C6H4Cl3CsN2O3 (P21/m): theory against experiment

Volume: calculated: r2SCAN+rVV10 13.82 Å³/atom | measured: 14.36 Å³/atom (200 K, diffraction)